Simulation summary

[HSE06+D3] In3Ga3S2Te4 (Cm), sheet, 3 layers: calculated band gap = 1.74 eV
[r²SCAN+SOC] MoSi2-type Au2Al, (100) face, 6.7 Å film: calculated band gap = 0.00 eV; vs experiment: bulk Au2Al (phase not stated): band gap = 0 eV (metallic, no gap)
[HISS] GaSe (Fm-3m): calculated band gap = 0.00 eV; vs experiment: GaSe (phase not stated): band gap = 2.09 eV (298 K)
[vdW-DF2] CaZnIn (P-62m): calculated band gap = 0.00 eV
[HSE] Li3UO4 (I4/mmm), (100) face, 6.7 Å film (remark: doubtful: the result may owe much to the strain of another method's geometry): calculated band gap = 1.16 eV
[HISS] La3AuAl3Si2 (P-62m), (10-10) face, 12.5 Å film: calculated band gap = 0.00 eV
[HSE] ZrCrGe (P-62m), (10-10) face, 17.5 Å film: calculated band gap = 0.00 eV
[HSE] BaCrO4 (Cmcm), (100) surface, 7.7 Å film: calculated band gap = 4.37 eV; vs experiment: bulk BaCrO4 (Pnma): band gap = 2.63 eV (powder, UV-visible diffuse reflectance)
[HSEsol] CsBr, (10-10) slab, about 13 Å thick, with K for the outermost Cs: calculated band gap = 5.04 eV
[HSE] Ag2Te2Se (C2/m), (100) face, 3.5 Å film: calculated band gap = 0.00 eV
[r²SCAN] WVS4 (Pmma), 2D form, 2 layers: calculated band gap = 0.00 eV
[HSE12s] Sc2Se (P63/mmc), (10-11) face, 8.9 Å film: calculated band gap = 0.00 eV
[HSE12s] PtAu (P4/nmm), (101) face, 10.6 Å film: calculated band gap = 0.00 eV; vs experiment: bulk Au0.5Pt0.5 (alloy): band gap = 0 eV (metallic, no gap)
[HSE] ordered Ta0.875Nb0.125 (I4/mmm), (100) face, 7.0 Å film: calculated band gap = 0.00 eV
[HSE12s] LiBa2Sr2B3N6 (Fmmm): calculated band gap = 3.34 eV
[HSE] LaSF (P-6m2), (11-20) surface, 8.2 Å film: calculated band gap = 2.95 eV; vs experiment: bulk LaSF (P4/nmm): optical gap = 2.8 eV (at an unstated temperature)